Computed values

PBE+D3(BJ) predicts that VMoW2S8 (Pmm2) (under biaxial strain of -0.75% in the (010) plane) has a lattice constant a of 3.127 Å, a lattice constant b of 11.94 Å, a lattice constant c of 5.420 Å, a density of 6.327 g/cm³, a mean distance to the nearest neighbour of 2.373 Å and a shortest distance from W to its first shell of neighbours of 2.378 Å.
PBE+D3(BJ) gives Pt2TiSe6 (P-3m1) a lattice constant a of 3.688 Å, a lattice constant c of 15.66 Å, a density of 8.211 g/cm³, a mean distance to the nearest neighbour of 2.534 Å, a shortest distance from Ti to its first shell of neighbours of 2.589 Å and a longest distance from Ti to its first shell of neighbours of 2.589 Å.
r²SCAN predicts that ordered Cd0.25Zn0.75S0.5Te0.5 (Cmm2) (+0.5% uniaxial deformation along [001]) has a lattice constant a of 8.262 Å, a lattice constant b of 8.360 Å, a lattice constant c of 5.862 Å, a density of 5.150 g/cm³, a mean distance to the nearest neighbour of 2.471 Å and a shortest distance from S to its first shell of neighbours of 2.386 Å.
GGA-PBE predicts that Ni13Ho4C4 (Cmmm) has a lattice constant a of 11.70 Å, a lattice constant b of 11.96 Å and a lattice constant c of 3.843 Å.
GGA-PBEsol gives ZrSiC2 (P63mc) a lattice constant a of 3.354 Å, a lattice constant c of 10.82 Å, a density of 4.515 g/cm³ and a mean distance to the nearest neighbour of 1.950 Å.
GGA-PBEsol predicts that rutile MnF2 (P42/mnm) (under biaxial strain of +2.4% in the (001) plane) (remark: not the ground state) has a lattice constant a of 5.009 Å, a lattice constant c of 3.244 Å, a density of 3.792 g/cm³, a mean distance to the nearest neighbour of 2.131 Å, a shortest distance from F to its first shell of neighbours of 2.131 Å and a longest distance from F to its first shell of neighbours of 2.159 Å. As measured, unstrained MnF2 (P42/mnm) has a density of 3.891 g/cm³ (298 K). As measured, unstrained MnF2 (rutile, P42/mnm) has a = 4.873, c = 3.31 Å.
PBE+D3(BJ) predicts that ordered MoS1.5Se0.5 (Pmn21) (under biaxial strain of +1.5% in the (010) plane) has a lattice constant a of 3.227 Å, a lattice constant b of 12.22 Å, a lattice constant c of 5.583 Å, a density of 5.535 g/cm³, a mean distance to the nearest neighbour of 2.429 Å and a shortest distance from Mo to its first shell of neighbours of 2.401 Å.
r²SCAN predicts that PbSnSi4Ge6 (Pm) has a lattice constant a of 5.777 Å, a lattice constant b of 4.075 Å, a lattice constant c of 12.20 Å, a density of 5.055 g/cm³, a mean distance to the nearest neighbour of 2.427 Å and a β of the conventional cell of 90.00 °.
GGA-PBE predicts that RuCdPAs (R3m) has a lattice constant a of 3.848 Å, a lattice constant c of 20.57 Å, a density of 6.029 g/cm³ and a mean distance to the nearest neighbour of 2.356 Å.
DFT-LDA predicts that ZrWSiN (R3m) (at 5 GPa) has a lattice constant a of 3.142 Å, a lattice constant c of 18.83 Å, a density of 9.811 g/cm³, a mean distance to the nearest neighbour of 2.241 Å, a shortest distance from Si to its first shell of neighbours of 2.588 Å and a longest distance from Si to its first shell of neighbours of 2.813 Å.
GGA-PBEsol predicts that ZnS (R3m) (at 12 GPa) has a lattice constant a of 3.639 Å, a lattice constant c of 44.76 Å, a density of 4.729 g/cm³, a mean distance to the nearest neighbour of 2.230 Å and a shortest distance from Zn to another atom of 2.229 Å. Experimentally, ZnS (12R, R3m) at ambient pressure has a = 3.82, c = 37.44 Å. Experimentally, ZnS (wurtzite, P63mc) at ambient pressure has a density of 4 g/cm³ (293 to 298 K).
r²SCAN predicts that SnSb2Se2Te2 (R-3m) (under biaxial strain of +0.8% in the (0001) plane) has a lattice constant a of 4.292 Å, a lattice constant c of 37.91 Å, a density of 6.388 g/cm³, a mean distance to the nearest neighbour of 2.978 Å, a shortest distance from Sb to its first shell of neighbours of 3.003 Å and a longest distance from Sb to its first shell of neighbours of 3.200 Å.
rev-vdW-DF2 predicts that ordered GeS0.25Se0.75 (Pm) (at 1 GPa) has a lattice constant a of 4.297 Å, a lattice constant b of 3.831 Å, a lattice constant c of 10.75 Å, a density of 5.250 g/cm³, a mean distance to the nearest neighbour of 2.538 Å and a shortest distance from Ge to its first shell of neighbours of 2.431 Å.
PBE+U predicts that Co3Ca2NaO6 (Fmmm) has a lattice constant a of 8.491 Å, a lattice constant b of 10.63 Å and a lattice constant c of 13.04 Å.
GGA-PBEsol gives V2N (I41/amd) a lattice constant a of 3.966 Å, a lattice constant c of 7.950 Å, a density of 6.156 g/cm³, a mean distance to the nearest neighbour of 1.928 Å, a shortest distance from N to its first shell of neighbours of 1.928 Å and a longest distance from N to its first shell of neighbours of 1.984 Å. In experiments on V2N (P-31m), the density is 5.99 g/cm³ (specific gravity).
GGA-PBEsol predicts that ordered PbHf0.5Ti0.5O3 (P4/mmm) has a lattice constant a of 4.041 Å, a lattice constant c of 7.992 Å, a density of 9.373 g/cm³ and a mean distance to the nearest neighbour of 2.136 Å.
PBE+D3(BJ) gives ordered InTe0.5Se0.25S0.25 (P3m1) (P3m1-ordered, unlike-pair fraction 25%) a lattice constant a of 4.132 Å, a lattice constant c of 16.90 Å, a density of 5.487 g/cm³ and a mean distance to the nearest neighbour of 2.714 Å.
GGA-PBE gives PtIr3 (Cmmm) a lattice constant a of 5.497 Å, a lattice constant b of 7.782 Å, a lattice constant c of 2.764 Å, a density of 21.68 g/cm³, a mean distance to the nearest neighbour of 2.749 Å and a shortest distance from Ir to its first shell of neighbours of 2.749 Å.
r²SCAN gives Hg3Pb3S2Se4 (P4mm) a lattice constant a of 4.223 Å, a lattice constant c of 17.42 Å, a density of 8.572 g/cm³ and a mean distance to the nearest neighbour of 2.803 Å.
r²SCAN predicts that Ti6GaSb (P-6m2) (at 10 GPa) has a lattice constant a of 5.651 Å, a lattice constant c of 4.587 Å, a density of 6.266 g/cm³, a mean distance to the nearest neighbour of 2.806 Å, a shortest distance from Sb to its first shell of neighbours of 2.819 Å and a longest distance from Sb to its first shell of neighbours of 2.826 Å.
GGA-PBEsol predicts that GaZnInO4 (R3m) (at 7.5 GPa) has a lattice constant a of 3.272 Å, a lattice constant c of 25.39 Å, a density of 6.642 g/cm³, a mean distance to the nearest neighbour of 1.955 Å and a mean distance from the Zn site to its 4 nearest neighbours of 1.957 Å. Experiment gives GaZnInO4 (R-3m) a density of 6.1 g/cm³ (single crystal, epitaxial film, X-ray reflectivity).
GGA-PBEsol predicts that Sn4Ni3 (C2/m) (under biaxial strain of -3% in the (100) plane) has a lattice constant a of 12.42 Å, a lattice constant b of 3.913 Å, a lattice constant c of 5.032 Å, a density of 9.093 g/cm³, a mean distance to the nearest neighbour of 2.532 Å and a shortest distance from Ni to its first shell of neighbours of 2.502 Å. Measurements on Sn4Ni3 (C2/m) find a = 12.214, b = 4.06, c = 5.219 Å (diffraction, on the paper's own axes). Measurements on unstrained Sn4Ni3 (C2/m) find a density of 8.65 g/cm³ (298 K).
GGA-PBEsol predicts that CoIr2 (P-3m1) (+1% biaxial strain in the (0001) plane) has a lattice constant a of 2.689 Å, a lattice constant c of 6.322 Å, a density of 18.59 g/cm³, a mean distance to the nearest neighbour of 2.563 Å, a shortest distance from Co to its first shell of neighbours of 2.563 Å and a longest distance from Co to its first shell of neighbours of 2.689 Å.
GGA-PBE predicts that MgCd2HgSe4 (Pmm2) (-1.5% uniaxial strain along [010]) has a lattice constant a of 4.369 Å, a lattice constant b of 8.573 Å, a lattice constant c of 6.223 Å, a density of 5.454 g/cm³, a mean distance to the nearest neighbour of 2.639 Å and a shortest distance from Hg to its first shell of neighbours of 2.704 Å.
GGA-PBE gives HfZrTiN3 (P3m1) a lattice constant a of 3.170 Å, a lattice constant c of 7.711 Å, a density of 8.901 g/cm³ and a mean distance to the nearest neighbour of 2.215 Å.
GGA-PBE gives double perovskite Ba2FeMoO6 (Fm-3m) (at 6 GPa) a lattice constant a of 8.024 Å, a density of 6.717 g/cm³, a mean distance to the nearest neighbour of 2.136 Å, a shortest distance from O to its first shell of neighbours of 1.946 Å, a longest distance from O to its first shell of neighbours of 2.066 Å and a change in volume of -3.895 %. Experimentally, Ba2FeMoO6 (double perovskite, Fm-3m) at ambient pressure has a = 8.06 Å.
r²SCAN gives ordered PbGe0.25Sn0.75 (P2) (-2% uniaxial deformation along [001]) a lattice constant a of 6.675 Å, a lattice constant b of 6.704 Å, a lattice constant c of 6.550 Å, a density of 7.125 g/cm³, a mean distance to the nearest neighbour of 2.802 Å and a shortest distance from Pb to its first shell of neighbours of 2.786 Å.
PBE+U predicts that Ni2SrAs2O8 (R-3) has a lattice constant a of 5.001 Å and a lattice constant c of 22.76 Å.
GGA-PBEsol predicts that VTiO4 (Cmmm) (under biaxial strain of -0.5% in the (010) plane) has a lattice constant a of 6.408 Å, a lattice constant b of 6.512 Å, a lattice constant c of 2.860 Å, a density of 4.530 g/cm³, a mean distance to the nearest neighbour of 1.914 Å and a shortest distance from Ti to its first shell of neighbours of 1.921 Å.
DFT-LDA predicts that SnPbCs2I6 (P4/m) (at 4 GPa) has a lattice constant a of 7.961 Å, a lattice constant c of 6.050 Å, a density of 5.860 g/cm³, a mean distance to the nearest neighbour of 3.081 Å, a shortest distance from I to its first shell of neighbours of 2.920 Å and a longest distance from I to its first shell of neighbours of 3.025 Å.
r²SCAN predicts that MoTiHf2Si4 (Pm) (under biaxial strain of +2% in the (001) plane) has a lattice constant a of 5.176 Å, a lattice constant b of 3.789 Å, a lattice constant c of 6.516 Å, a density of 7.967 g/cm³, a mean distance to the nearest neighbour of 2.537 Å and a shortest distance from Mo to its first shell of neighbours of 2.630 Å.
GGA-PBE gives θ-Al2O3 (C2/m) a lattice constant a of 11.91 Å, a lattice constant b of 2.936 Å, a lattice constant c of 5.662 Å, a density of 3.526 g/cm³, a mean distance to the nearest neighbour of 1.800 Å and a β of the conventional cell of 104.0 °. In the lab, it shows a = 11.86, c = 5.63 Å (powder, X-ray diffraction, on the paper's own axes) and a density of 3600 kg/m³ (θ, approximate value).